First-principles data

r2SCAN meta-GGA predicts that CoNi2Pt3Si3 (I-4m2) has a volume of 14.4 Å³ per atom.

SevenNet-0 (machine-learned potential) predicts that Cd3HgTe4 (R3m) has a formation energy of -0.41 eV per atom.

DFT (PBEsol) predicts that MgPb2Se2Te (P-3m1) (+2.4% uniaxial deformation along [0001]) has an energy relative to the unstrained cell of 2.587 meV/atom and a uniaxial stress, positive in tension of 1.306 GPa.

DFT (PBEsol) predicts that CoCu (P4/nmm) has a volume of 10.9 Å³ per atom.

DFT (PBE) gives Pb6S5Se (P-3m1) (under biaxial strain of -1.2% in the (0001) plane) a strain normal to the (0001) plane of 1.194 %.

HSE06+D3(BJ) predicts that CaCl2 (calcium chloride) (Fm-3m) ((001) in-plane biaxial strain of +3%, no out-of-plane cell relaxation) has a computed band gap of 6.18 eV. In experiments on unstrained CaCl2 (Pnnm), the band gap is 10.5 eV (single crystal, XPS and quantum yield).

EAM (force field) predicts that CoFe2Pt (R3m) (remark: without LO-TO splitting) has a highest zone-center phonon of 276 cm⁻¹.

AM05 predicts that Y4Pd4GaBi (P4/m) (remark: doubtful) has a density of states within about 0.2 eV of the Fermi level of 0.580 states/eV per atom.

HSE06 hybrid DFT predicts that In2Cd3SnO8 (Cm) has a computed band gap of 1.53 eV.

MACE-MPA-0 (machine-learned potential) gives Ca2CuSbO4 (P4/mmm) a volume of 14.2 Å³ per atom.

DFT (PBE) gives Ge3Ir4Si (I4mm) a density of states within about 0.2 eV of the Fermi level of 0.748 states/eV per atom.

DFT (PBE) gives W4GeSi7 (Pm) (+1.6% biaxial strain in the (001) plane, other dimensions held) a density of states within about 0.4 eV of the Fermi level of 0.170 states/eV per atom, an energy relative to the unstrained cell of 11.58 meV/atom and a mean in-plane stress, positive in tension of 8.134 GPa.

DFT-LDA gives manganese aluminum boride MAB phase a magnetic moment of 0.12 μB per atom.

DFT (PBEsol) predicts that GeN2OSi (Cm) has a lattice constant a of 10.20 Å, a lattice constant b of 2.983 Å, a lattice constant c of 4.781 Å, a density of 3.722 g/cm³, a mean distance to the nearest neighbour of 1.704 Å and a β of the conventional cell of 117.4 °.

HSE06 hybrid DFT predicts that hexagonal BTO (P63/mmc) has a computed band gap of 3.31 eV. When BaTiO3 (tetragonal, P4mm) is measured, the band gap is 3.3 eV.

GW (G0W0@PBE) predicts that GaInN2 (P3m1) has a computed smallest direct gap of 0.902 eV. As measured, In0.5Ga0.5N (alloy, wurtzite, P63mc) has a band gap of 1.75 eV (film, 295 K, optical absorption).